MoCr5AlGa (space group Pmm2), 1 + 1 superlattice | r2SCAN | V/N 12.4 Å³ per atom
ordered Hf₀.₅Zr₀.₅O₂ (space group Pm, No. 6), SL with (m, n) = (3, 3) | HLE17 (remark: doubtful) | hole eff. mass (directional harmonic avg.) 2.820 m0
Nb2SeS (space group Pmm2), 1 + 1 superlattice | HSE06 (remark: doubtful: it includes the strain energy of another functional's geometry) | ΔE_f -0.89 eV atom⁻¹
cubic BaNbO₃ | HSE06 (remark: doubtful: it includes the strain energy of another functional's geometry) | ΔE_f -2.97 eV atom⁻¹
ordered LuTa₀.₅Nb₀.₅O₄ (space group C2, No. 5), SL with (m, n) = (1, 1) | SevenNet-l3i5+D3(BJ) (machine-learned potential) | VRH shear modulus G 69.42 GPa | Hill Young's modulus E_H 182.1 GPa | maximum zone-centre phonon frequency ω_max of the modelled cell 799.2 cm⁻¹ | ν_H 0.311 | polycrystalline longitudinal sound velocity 5.364 km s⁻¹ | polycrystalline shear wave velocity 2.808 km s⁻¹
ferroelectric LiTaO₃ | GW (G0W0@PBE) | theoretical band-gap energy 5.44 eV; vs observed: band gap 4.8 eV (powder, UV-vis diffuse reflectance)
NiPtAuZn (space group P4/mmm), 2 + 2 superlattice | WC | N(E) within ~0.4 eV of E_F 0.821 states/eV per atom | spin polarization ratio near the Fermi energy -13.16 % | largest local magnetic moment (spin contribution) 0.462 μB
HfRu₂Cu (space group P4/mmm, No. 123) | TM | ΔE_f -0.21 eV atom⁻¹
CuAuSn (space group I4/mmm, No. 139) | r2SCAN | ΔE_f -0.06 eV atom⁻¹
TaNbIr6 (space group P-3m1), 2 + 2 superlattice | r2SCAN | V/N 14.9 Å³ per atom
Pt₄CoNi (space group P4/nmm, No. 129), SL with (m, n) = (2, 2) | LDA | ν_H 0.333 | polycrystalline longitudinal sound velocity 4.719 km s⁻¹ | polycrystalline shear wave velocity 2.360 km s⁻¹ | elastic-constant Debye temperature T_D 332.7 K
Sc₃AsS₂ (space group Immm, No. 71) | PET-OMat-S (machine-learned potential) | bulk modulus K 93 GPa
scheelite-type BaWO4 (space group I41/a) | r2SCAN | theoretical band-gap energy 5.14 eV
Sr2AlInSn3 (space group Cm), 1 + 1 superlattice | r2SCAN | average distance from In to its 9 nearest neighbors 3.329 Å | average distance from Al to its 9 nearest neighbors 3.199 Å
VC (space group P6₃/mmc, No. 194) | PBEsol | ΔE_f -0.24 eV atom⁻¹; vs observed: VC (Fm-3m): formation enthalpy -100.83 kJ/mol (298 K)
SnZnS2, sheet, two layers, turned 180°, S over a hollow | HSE06 | N(E) within ~0.2 eV of E_F 0.211 states/eV per atom